Calculated properties

compound; space group; system; functional; remark; result; experimental value
MnFe4Pt2Ni3; Pm; -1% uniaxial strain along [010]; GGA-PBE; -; magnetization M 1.69 μB/atom; -
GeSiO4; F-43m; pressurized to 1.5 GPa; GGA-PBEsol; doubtful; volume per atom 18.6 Å³/atom; -
PbGeCO; R3m; -; revPBE; -; density of states within about 0.2 eV of the Fermi energy 0.077 states/eV per atom; -
zincblende aluminum antimonide; -; uniaxial [110] strain of -2.4%, laterally clamped; GGA-PBEsol; -; "⟨dNN⟩ 2.638 Å; shortest Al nearest-neighbour distance 2.638 Å; distance from aluminum to the furthest atom in its first coordination sphere 2.652 Å"; -
LaYO3; P3m1; +0.75% uniaxial strain along [0001]; PET-OMAD-S+D3(BJ) (machine-learned potential); -; lowest Γ-point phonon frequency excluding acoustic modes (imaginary reported as negative) 142.6 1/cm; -
L10 FeNi; P4/mmm; +2% biaxial strain in the (001) plane, other dimensions held; EAM (force field); -; lowest Γ-point phonon frequency excluding acoustic modes (imaginary reported as negative) 316.2 1/cm; -
AlIn2Sb3; P3m1; -; MACE-MPA-0 (machine-learned potential); -; formation enthalpy -0.12 eV/atom; -
TiCo; Pm-3m; -; GGA-PBEsol; -; formation enthalpy -0.41 eV/atom; formation enthalpy -82.6 kJ/mol (298 K, direct synthesis calorimetry)
NiRb2Te2; Immm; +2% uniaxial strain parallel to [010]; PBE0; -; computed min. direct gap 2.958 eV; -
cubic potassium antimonide; -; pressurized to 1 GPa; PET-OMAD-S (machine-learned potential); -; volume per atom 34.5 Å³/atom; K3Sb (Fm-3m) at ambient pressure: volume 38.29 Å³/atom (diffraction)
R8 silicon; R-3; -; GGA-PBEsol; -; lowest Γ-point phonon frequency excluding acoustic modes (imaginary reported as negative) 119.5 1/cm; -
HfVF7; P21; -; PBE+U; -; volume per atom 14.7 Å³/atom; -
ZrHfN2; P-6m2; (0001)-plane biaxial strain: +1.6%, cell clamped out of plane; GGA-PBE; -; density of states within about 0.2 eV of the Fermi energy 0.249 states/eV per atom; -
niobium arsenide; I41md; -; PET-OMAD-S (machine-learned potential); without LO-TO splitting; highest Γ-point phonon frequency 271 1/cm; highest zone-centre phonon 268.2 cm⁻¹ (non-centrosymmetric body-centred tetragonal (NbAs type), single crystal, 300 K, polarized micro-Raman)
Co8GeSi3; Pm; -; PW91; -; magnetization M 0.19 μB/atom; -
GaAlAs2; Pmn21; -; r2SCAN+D3(BJ); doubtful: it includes the strain energy of another functional's geometry; ΔE relative to the P3m1 configuration 0.140 meV/atom; -